| Formula | Symmetry | System | Theory | Remark | Result | lab value |
|---|---|---|---|---|---|---|
| SmAlO3 perovskite | - | - | HSE06+D3 | - | G_iso 132 GPa; isotropic Young's modulus 327 GPa; Poisson's ratio of a randomly oriented polycrystal 0.239; C11 332 GPa; C12 108 GPa; C13 123 GPa | shear modulus = 123 GPa (perovskite, isotropic aggregate) |
| CaMn2O4 marokite | - | - | LAK | - | formation energy from the elements -2.54 eV per atom | - |
| Dy2O3 | Ia-3, No. 206 | - | SCAN | 4f levels left out | calculated min. direct gap 4.48 eV | band gap = 5.0 eV |
| hcp Sc | P63/mmc | - | r2SCAN+D3 | - | compression modulus 59 GPa | bulk modulus = 56.6 GPa (CRC Handbook value) |
| YFe3 | R-3m | - | r²SCAN | - | volume 15.8 Å³/atom | - |
| Al2W3O12 | Pbcn | - | GGA-PBEsol | without LO-TO splitting | ω_max(Γ) 1039 cm⁻¹ | - |
| gadolinium orthoferrite (GdFeO3) | - | single point on the r2SCAN geometry | HSE | on the structure from r²SCAN | high-frequency dielectric constant ε_∞ 5.11 | - |
| galaxite (MnAl2O4) | - | - | AM05 | - | calculated VBM–CBM gap 2.38 eV | - |